DFT results

Ca₂CdO₃ (Immm, No. 71) by DFT-HSE06 -> calculated band-gap energy 3.33 eV
ScGaAl₂N₄ (P4mm, No. 99) by mBJ -> CBM effective mass 0.38 m_0
Sc₂ZnGa (Fm3̄m, No. 225) by SOGGA -> atomic volume 17.9 A^3/atom
CsLiSe (P4/nmm, No. 129) by DFT-PBEsol -> atomic volume 28.0 A^3/atom
ordered Si₀.₃₇₅Ge₀.₆₂₅ (Pmm2, No. 25) by DFT-r2SCAN (remark: without LO-TO splitting) -> highest Γ-point phonon frequency 475 1/cm
CdZn₂S₂Se (C222, No. 21), ε_biax = +1% in the (001) plane by DFT-HSE06 -> atomic volume 20.6 A^3/atom
InBiSe (P2₁/m, No. 11) by DFT (LDA) -> atomic volume 30.5 A^3/atom
MgCu₂SiSeTe₃ (Cm, No. 8), ε_biax = +1.5% in the (001) plane by DFT-r2SCAN -> atomic volume 26.5 A^3/atom
K₂CaI₄ (C2/m, No. 12) by DFT-PBEsol -> bulk modulus B 12 GPa
TiV2 (Fd-3m) by PET-OMat-S (machine-learned potential) -> lowest Γ-point phonon frequency excluding acoustic modes (imaginary reported as negative) 51.78 1/cm
TiNbNi₂Zn₂ (P3̄m1, No. 164) by DFT-PBEsol -> resistivity–mean free path product in the basal plane 17.83 10⁻¹⁶ Ω m², bulk resistivity × MFP, c direction 8.325 10⁻¹⁶ Ω m², νH 0.302, longitudinal wave velocity of the polycrystalline aggregate 5.809 km s⁻¹, aggregate shear-wave velocity VS 3.094 km s⁻¹, elastic Debye temperature θD 436.2 K
La2Rh4CoNiB2 (I4/mmm) by SevenNet-l3i5 (machine-learned potential) -> atomic volume 15.1 A^3/atom
BaLaCuS₃ (Cmcm, No. 63) by DFT-r2SCAN -> CBM effective mass 0.66 m_0
ZnInAlSe₃S (P1, No. 1) by DFT-r2SCAN -> formation energy from the elements -0.91 eV atom⁻¹
NbCo₂Cu (Fm3̄m, No. 225), lattice parameters set to NbCo₂Al values by HSE03 -> calculated band-gap energy 0.00 eV
Cs₂Cu₂Cl₂IBr (Amm2, No. 38), uniaxial strain ε = +4.5% along [001] by PET-MAD-S 1.6 (machine-learned potential) (remark: without LO-TO splitting) -> highest Γ-point phonon frequency 244 1/cm
IrRh (I4₁/amd, No. 141) by PBEsol+DMFT -> largest lasting magnetic moment of any d shell in the paramagnetic regime 0.103 μB, maximum instantaneous local moment of a d shell 1.291 μB, mass enhancement factor 1.106
HfZr₂CN₂ (I4mm, No. 107) by PET-OMAD-S (machine-learned potential) -> atomic volume 11.9 A^3/atom
Ta₂VMoGa₂ (P4̄m2, No. 115), lattice parameters set to Hf₂VMoGa₂ values by DFT-PBEsol -> lowest Γ-point phonon frequency excluding acoustic modes (imaginary reported as negative) 50.79 1/cm
TiSe (P6₃/mmc, No. 194), uniaxial strain ε = +0.5% along [0001] by DFT-PBEsol -> lowest Γ-point phonon frequency excluding acoustic modes (imaginary reported as negative) 174.1 1/cm
SnSi3S4Te4 (P1) by HSE06+D3(BJ) -> calculated band-gap energy 1.85 eV
NaLi₃B₂F₁₀ (C2/m, No. 12), +1% biaxial strain in (001), no Poisson relaxation by BEEF-vdW -> E_strain 0.139 meV atom⁻¹, average of the two in-plane principal stresses (tension taken as positive) 0.935 GPa
K₂ZrCl₂I₄ (C2/m, No. 12) by DFT-PBEsol (remark: without LO-TO splitting) -> highest Γ-point phonon frequency 314 1/cm
MgCd₂S₂Se (I4̄m2, No. 119) by TASK -> calculated minimum vertical band gap 2.909 eV
MgCd₂AsClI₂ (Pm, No. 6) by PET-MAD-S 1.6 (machine-learned potential) -> bulk modulus B 21 GPa
monoclinic ZrO2 (P21/c) by DFT-HSE06 -> calculated band-gap energy 5.21 eV [measured: band gap 5.5 eV]
TlMgInI₂Br₄ (C2, No. 5) by DFT-r2SCAN -> ρ 4.660 g/cm³, average nearest-neighbour interatomic distance 2.794 Å, lattice parameter a 7.179 Å, b-axis length 12.24 Å, unit-cell edge length c 7.447 Å, β angle of the conventional unit cell 93.07 deg
YTiPt (P4/nmm, No. 129) by AM05 -> DOS near EF (about ±0.2 eV) 1.043 states/eV per atom
Ti4C5 (I4/m) by DFT-r2SCAN -> lowest Γ-point phonon frequency excluding acoustic modes (imaginary reported as negative) 257.9 1/cm
ordered Ge₀.₇₅Si₀.₂₅ (P4̄m2, No. 115), uniaxial strain ε = +3% along [001] by PET-OMAD-S (machine-learned potential) -> atomic volume 22.2 A^3/atom
Ag2SnH6 (P-3m1) by DFT-HSE06 (remark: doubtful: it relaxed to a cell whose proportions differ from the given one's by over 8%) -> calculated band-gap energy 0.00 eV
In₂O₃ (C2/m, No. 12), uniaxial strain ε = +1.5% along [100] by DFT-r2SCAN -> atomic volume 12.3 A^3/atom [measured: unstrained In2O3 (R-3c): volume 12.61 Å³/atom (diffraction)]